First-principles data

We ran r²SCAN on Sr$_{3}$Al$_{5}$ (P6$_{3}$/mmc) and found that its bulk modulus is 43 GPa.
We ran HSE06 with spin-orbit coupling on Bi$_{2}$O$_{2}$(TeO$_{3}$) (Aem2) and found that its calculated band gap is 3.06 eV. Experimentally, Bi2O2(TeO3) (Aem2) has a band gap of 3.21 eV.
We ran r²SCAN on the (211) surface of CaIn (Pm-3m) and found that its surface energy is 0.74 J/m².
When Zr$_{3}$CuN(001) surface (Cmcm) is calculated with r²SCAN, the surface energy is 2.10 J/m².
When Pb$_{2}$ZrTiO$_{6}$ (P4mm) is calculated with r²SCAN, the shear modulus is 47 GPa and the Young's modulus is 123 GPa. As measured, PbZr0.5Ti0.5O3 (alloy) has a shear modulus of 30 GPa (ceramic, sample possibly porous).
We ran r2SCAN+rVV10 on Sc5Sb4Te (Immm) and found that its volume is 25.1 Å³ per atom.
When La$_{7}$Ag$_{8}$ScO$_{16}$(123) surface (P$\bar{1}$) is calculated with r²SCAN, the surface energy is 0.55 J/m².
When CrAs (P6$_{3}$/mmc) is calculated with r²SCAN, the energy above competing phases is -106 meV/atom.
When Na$_{2}$Ti$_{2}$Sb$_{2}$O (I4/mmm) is calculated with r2SCAN+rVV10, the volume is 20.2 Å³ per atom. Experimentally, Na2Ti2Sb2O (I4/mmm) has a volume of 20.40 Å³/atom (diffraction).
We ran HSE06 with spin-orbit coupling on BiScS$_{3}$ (R3c) and found that its excess of the least direct gap over the band gap by HSE06 with spin-orbit coupling is 0.03 eV and its narrowing of HSE06's band gap by spin-orbit coupling is 0.81 eV.
We ran r²SCAN on NbW$_{7}$(112) surface (P4/mmm) and found that its surface energy is 3.43 J/m².
When Mn$_{2}$NbS$_{6}$ (C2/m) is calculated with r²SCAN, the volume is 19.8 Å³ per atom.
When BaCrReO$_{6}$ (P312) is calculated with r²SCAN, the volume is 14.6 Å³ per atom.
When the point defect Cl$_{i}$ in Zr$_{5}$O$_{2}$N$_{5}$ (C2/m) is calculated with r²SCAN (remark: with one O atom pushed out of its site, with the framework broken), the binding energy of one added Cl atom is -3.41 eV.
We ran r²SCAN on Ba$_{2}$YInSe$_{5}$(010) surface (Cmc2$_{1}$) and found that its surface energy is 0.39 J/m².
When ScTiN2 (P4/mmm) is calculated with r²SCAN, the formation energy is -2.03 eV per atom.
When Ni$_{2}$TiIn (Fm$\bar{3}$m) is calculated with r²SCAN, the bulk modulus is 164 GPa.
When InGaTe (R-3m) is calculated with r2SCAN+rVV10, the formation energy is -0.16 eV per atom.
When a neutral Mg vacancy in AcMg6Au4 (P-6m2) is calculated with r²SCAN, the change of the net moment by a vacancy is 0.00 μB.
We ran r2SCAN, against HSE06's band edges on the point defect Nb$_{i}$ in Li$_{2}$TaNbO$_{6}$ (R3) and found that its defect's donor level, below the conduction-band bottom is 0.74 eV, its defect's acceptor level, above the valence-band top is 4.36 eV and its defect's deepest level, from the nearer band edge is 1.44 eV.
When KZnSb (P4/nmm) is calculated with r2SCAN+rVV10, the bulk modulus is 29 GPa.
We ran an estimate of Ce³⁺'s light (r2SCAN+U ΔSCF and a learned potential's force constants, scaled to measurement) on BaGdCl$_{5}$ (C2/c) and found that its estimated energy of Ce³⁺'s 5d-4f emission is 3.43 eV.
We ran HSE06 on Na$_{2}$BaSnS$_{4}$ (I$\bar{4}$2m) and found that its volume is 26.7 Å³ per atom.
We ran r²SCAN on Mn$_{3}$CoB$_{4}$ (Pm) and found that its density is 6.79 g/cm³, its energy above competing phases is 38 meV/atom, its cohesive energy is 5.28 eV/atom and its states at Fermi level is 0.32 per eV per atom.
We ran QSGW on Ag$_{2}$HgSnTeSe$_{3}$ (Cm) and found that its calculated band gap is 0.39 eV.
When Cu$_{7}$Si (Fm$\bar{3}$m) is calculated with r²SCAN, the bulk modulus is 167 GPa.
We ran r2SCAN+U on the point defect S$_{i}$ in Na$_{2}$SrMnV$_{2}$O$_{8}$ (P2$_{1}$/c) and found that its binding energy of one added S atom is -2.29 eV, its volume that one added S atom takes up is 25.1 Å³ and its change of the cell's net moment with one S atom added is 0.00 μB.
When the (101) surface of Sr3SiO5 (I4/mcm) is calculated with r²SCAN, the ionization energy is 4.43 eV.
We ran r²SCAN on Fe6Ga2Al (C2/m) and found that its formation energy is -0.12 eV per atom.
When AgHgGaS$_{3}$ (Cm) is calculated with r²SCAN, the formation energy is -0.46 eV per atom.
We ran HSE06 on Tm$_{3}$Ag$_{3}$Sb$_{4}$ (I$\bar{4}$3d) (remark: 4f levels left out) and found that its calculated least direct gap is 1.15 eV and its calculated band gap with spin-orbit coupling is 0.90 eV.
We ran r²SCAN on Sc$_{4}$BS$_{3}$ (Cmmm) and found that its density is 3.47 g/cm³, its energy above competing phases is 21 meV/atom, its cohesive energy is 5.68 eV/atom and its states at Fermi level is 0.23 per eV per atom.